First-principles data

Within DFT (r2SCAN), tetragonal Ge1 O4 Zr1 [P-4m2, tetragonal] (with the lattice vectors of HfZrO4) is found to have a calculated band gap E_g of 0.5 eV. Within DFT-PBE, hcp iron (remark: not the ground state; doubtful) is found to have an average DOS within approximately ±0.2 eV of the Fermi level of 1.270 states/eV per atom and a mean Fermi velocity ⟨v_F⟩ of 3.497 10⁵ m/s. Within PBEsol+U, rock-salt neodymium monosulfide (uniaxial ε_[001] = +2.4%, ε_⊥ = 0) is found to have a calculated band gap E_g of 0.0 eV. Experimentally, unstrained NdS (NaCl type, Fm-3m) has a band gap of 0 eV (a metal, no gap). Within DFT-PBEsol, hexagonal molybdenum diboride (MoB2) [P63/mmc, hexagonal] (under uniaxial strain of +2.25% in the [1-100] direction) is found to have a cell volume per atom of 9 Å³ per atom. In the lab, unstrained MoB2 (P6/mmm) shows a volume of 8.27 Å³/atom (diffraction). betaII-lithium orthovanadate (at a pressure of 3 GPa) was studied in PET-MAD-S 1.6 (machine-learned potential), where its cell volume per atom equals 10 Å³ per atom. In the lab, Li3VO4 (Pmn21) at ambient pressure shows a volume of 10.65 Å³/atom (diffraction). monoclinic C3 N4 Zr7 [C2/m, monoclinic] (biaxial ε_∥ = +1.6%, (001) plane) was studied in MACE-MPA-0 (machine-learned potential), where its cell volume per atom equals 13 Å³ per atom. monoclinic Bi2 Ni3 Sn2 [Cm, monoclinic] (uniaxial ε_[100] = +2%, ε_⊥ = 0) was studied in SevenNet-0 (machine-learned potential), where its total energy per atom referenced to zero strain equals 2.489 meV atom⁻¹ and its applied uniaxial stress (σ > 0 for tension) equals 1.918 GPa. tetragonal Ba2 O6 Ti1 Zr1 [P4/mmm, tetragonal] ((110) plane strained biaxially by -2.4%, remaining dimensions unchanged) was studied in DFT-PBE, where its mean NN distance equals 2.165 angstrom, its d_min(Zr–first shell) equals 2.030 angstrom and its longest Zr bond length in the first coordination shell equals 2.121 angstrom.